DFT results

Task: estimate the r²SCAN+U result for SrZnO2 (space group Pnma).
Answer: volume 13.8 Å³/atom
As measured, it has a volume of 13.90 Å³/atom (diffraction).

Task: estimate the r²SCAN+rVV10 result for Cu4CrSe5 (space group P-3m1).
Answer: volume 19.9 Å³/atom

Q: What does DFT (r2SCAN) give for Rh3B2 (space group C2/m) (no spin)?
A: The volume is 10.8 Å³/atom.

Q: What does r²SCAN+rVV10 give for Y2Sc2ZrP3 (space group P4/nmm)?
A: The volume is 22.2 Å³/atom.

Q: What does r²SCAN+rVV10 give for Ti2Se5 (space group P-3m1)?
A: The volume is 22.4 Å³/atom.

Q: What does DFT (r2SCAN) give for Cd7CoCr22S40 (space group Cm)?
A: The volume is 18.9 Å³/atom.

Task: estimate the DFT (r2SCAN) result for Cr2CoGa (space group P4mm).
Answer: volume 12.5 Å³/atom

Q: What does r²SCAN+rVV10 give for Sn2O (space group P4/nmm)?
A: The volume is 21.4 Å³/atom.

Task: estimate the DFT (r2SCAN) result for CoNi3Si2 (space group Pmn2_1).
Answer: volume 10.6 Å³/atom

Q: What does DFT (r2SCAN) give for ScCo2Pt (space group Fmmm)?
A: The volume is 14.7 Å³/atom.

Q: What does DFT (r2SCAN) give for Fe5ZnAl9 (space group I4)?
A: The volume is 12.7 Å³/atom.

Task: estimate the DFT (r2SCAN) result for Ni2CuC2 (space group P-3m1).
Answer: volume 10.3 Å³/atom

Q: What does DFT (r2SCAN) give for Hf2SiN4 (space group Pnma)?
A: The volume is 10.8 Å³/atom.

Task: estimate the DFT (r2SCAN) result for CaPdAs (space group Pnma).
Answer: volume 19.7 Å³/atom

Q: What does DFT (r2SCAN) give for Ca3TiO5 (space group R-3m)?
A: The volume is 13.6 Å³/atom.

Q: What does r²SCAN+U give for CrVO4 (space group P2/c)?
A: The volume is 9.6 Å³/atom.
Measurements on CrVO4 (Cmcm) find a volume of 11.38 Å³/atom (diffraction).

Q: What does r²SCAN+rVV10 give for CoScVS4 (space group Cm)?
A: The volume is 17.4 Å³/atom.

Task: estimate the r²SCAN+rVV10 result for InTe (space group Pnnm).
Answer: volume 31.6 Å³/atom
In the lab, InTe (Fm-3m) shows a volume of 29.22 Å³/atom (diffraction).

Q: What does DFT (r2SCAN) give for NbO2 (space group P21/c) (no spin)?
A: The volume is 11.7 Å³/atom.
In experiments on NbO2 (I41/a), the volume is 11.72 Å³/atom (diffraction).

Q: What does DFT (r2SCAN) give for Ag3B2 (space group P4/mmm)?
A: The volume is 13.9 Å³/atom.

Task: estimate the DFT (r2SCAN) result for CaCuMgVSe4 (space group P-1).
Answer: volume 22.4 Å³/atom

Task: estimate the r²SCAN+U result for Cu3Ti2Os2O12 (space group Pn-3).
Answer: volume 10.5 Å³/atom

Task: estimate the r²SCAN+rVV10 result for BiIrSbO7 (space group P-1).
Answer: volume 12.0 Å³/atom

Task: estimate the r²SCAN+rVV10 result for Mg2CdSeS2 (space group Cmc21).
Answer: volume 24.4 Å³/atom

Task: estimate the DFT (r2SCAN) result for BaGeO2(SO4) (space group P-1).
Answer: volume 14.6 Å³/atom

Task: estimate the r²SCAN+U result for Sc2GaTiO6 (space group P1).
Answer: volume 11.1 Å³/atom

Q: What does r²SCAN+rVV10 give for InS2 (space group C2/m) (no spin)?
A: The volume is 22.8 Å³/atom.

Task: estimate the r²SCAN+rVV10 result for TiIr2O7 (space group P2_1/c).
Answer: volume 10.9 Å³/atom

Task: estimate the DFT (r2SCAN) result for SrCa2BiN3 (space group Imm2).
Answer: volume 21.3 Å³/atom

Task: estimate the DFT (r2SCAN) result for TiMo4Ga2 (space group R-3m).
Answer: volume 15.3 Å³/atom

Task: estimate the DFT (r2SCAN) result for Ta2Re2C3 (space group R-3m).
Answer: volume 11.6 Å³/atom

Task: estimate the r²SCAN+U result for BaNi2Cl6 (space group P-1).
Answer: volume 27.7 Å³/atom